DFT results

MACE-MPA-0 (machine-learned potential) gives Ga$_6$InSb$_7$ in Imm2 a shear modulus (Hill average) of 24.14 GPa, a Young's modulus (Hill average) of 61.99 GPa, a Poisson's ratio (Hill average) of 0.284 and a Vickers hardness (empirical estimate) of 3.646 GPa. DFT (PBE) predicts that a (001) film of Pd (about 10 Å thick) has a work function of 4.92 eV. DFT (LDA) gives NbSe$_2$ (niobium diselenide) in P6$_3$/mmc a density of states within about 0.2 eV of the Fermi level of 0.924 states/eV per atom. DFT (LDA) gives a neutral Se vacancy (V$_\text{Se}$) (site 3 of 3) in Mo$_2$Se$_3$Te in Pmm2 (supercell size: 24 atoms, reference: pure elements) (remark: doubtful: it includes the strain energy of another functional's geometry) a formation energy of 3.38 eV. mBJ predicts that a substitutional Sb atom (Sb$_\text{Si}$) (site 2 of 2) in silicon-XII (substituted fraction x = 1/32) has a computed gap between filled and empty levels of 0.000 eV. DFT (PBE) gives the (0001) face of hcp cobalt (6.0 Å thin film) a mean distance to the nearest neighbour of 2.449 Å, a distance between the film's outermost nuclei of 3.965 Å and a shortest distance between two atoms of 2.449 Å. PBE0@PBE predicts that delta-GaSe in P63mc has a computed band gap of 2.35 eV. Experiment gives GaSe (P63mc) a band gap of 2.3 eV (film, 3 layers, 77 K, scanning tunnelling spectroscopy). DFT (LDA) gives a sheet of BiSbTe3 in P2/m (1 layer) (remark: doubtful: it includes the strain energy of another functional's geometry) a cleavage energy of 0.39 J/m². DFT (r2SCAN) gives a sheet of HfPt3Se4Te4 in P3m1 (1 layer) (remark: doubtful) an electron affinity of 5.03 eV. PBE+D3(BJ) predicts that the (0001) surface of rhombohedral Bi in R-3m (3.9 Å film) has a computed band gap of 0.50 eV. In the lab, bulk Bi (R-3m) shows a smallest direct gap of 0.01 eV (semimetal, gap at L point, approximate). PBE+D3(BJ) gives a neutral H vacancy (V$_\text{H}$) (site 2 of 2) in Mg$_3$H$_4$Se$_5$ in P-3m1 (36-site supercell) (remark: doubtful: the moment doesn't fit the electron count, so bands are partly filled on this k-mesh) a net spin moment of the cell of 0.731 μB and a largest spin moment on one atom of 0.135 μB. PET-OMat-S+D3(BJ) (machine-learned potential) gives SnSi$_3$Ge$_2$N$_8$ in Pm a shear modulus (Hill average) of 77.63 GPa, a Young's modulus (Hill average) of 198.7 GPa, a highest zone-centre vibration of the computed cell of 1017 cm⁻¹, an energy of mixing from SnGe5N8 and SnSi5N8 in the Pm structure of 10.64 meV/atom, a Poisson's ratio (Hill average) of 0.280 and a Vickers hardness (empirical estimate) of 11.72 GPa. DFT (PBEsol) predicts that Te substituting for P in Ga2SbP in P-4m2 (1 in 8) has a substitution energy of 0.53 eV. DFT (PBE) gives the (100) surface of Pb4SnSe5 in I4/mmm (8.8 Å film) an ionization potential of 4.53 eV. rSCAN predicts that AlGaInPAs$_2$ in Pm (remark: doubtful: it includes the strain energy of another functional's geometry) has a formation energy of -0.50 eV per atom. r²SCAN+D4 gives the (100) face of AuKS in Cmcm (6.3 Å thin film) an electron affinity of 2.22 eV.